Calculated properties

r2SCAN run on Cu3Au-type VPt3 finished: total magnetic moment per atom = 0.3 Bohr magnetons per atom [experimental value: saturation moment per atom 0.025 μB (4.2 K, high-field magnetization to 150 kOe)]
r²SCAN+rVV10 run on orthorhombic K2C2O4 (potassium oxalate) (space group Pbam) finished: total magnetic moment per atom = 0.0 Bohr magnetons per atom